r2SCAN gives CSi₅ in No. 155 ((0001) plane strained biaxially by +1%) a volume of 16.6 Å³/atom.

r2SCAN predicts that TiNi6Pb in P4/mmm has a bulk modulus of 184 GPa.

PBEsol+SOC gives RuCo₄Ni₅ in No. 156 a magnetic moment of 0.89 μB/atom.

PET-OMat-S (machine-learned potential) gives CaCu₄In in No. 216 ((110) plane strained biaxially by +2%) a volume of 16.3 Å³/atom.

r2SCAN+D3(BJ) gives C₂₆H₁₀F₄S₄ in No. 14 (under 1.5 GPa pressure) an electron effective mass of 8.98 m_e.

PBEsol+DMFT predicts that Tl₂MnSnTe₄ in No. 121 has a largest lasting moment of a d shell in the paramagnet of 4.799 μB and a largest instantaneous moment of a d shell of 4.821 μB.

revTPSS gives MnFe2Pt2Ni5 in P4mm a density of states within about 0.2 eV of the Fermi level of 1.127 states/eV per atom, a spin polarisation near the Fermi level of -48.64 % and a largest spin moment on one atom of 3.371 μB.

HSE06 predicts that α-niobium dioxide (under 1.5 GPa pressure) has a volume of 11.6 Å³/atom. In experiments on NbO2 (I41/a) at ambient pressure, the volume is 11.68 Å³/atom (diffraction).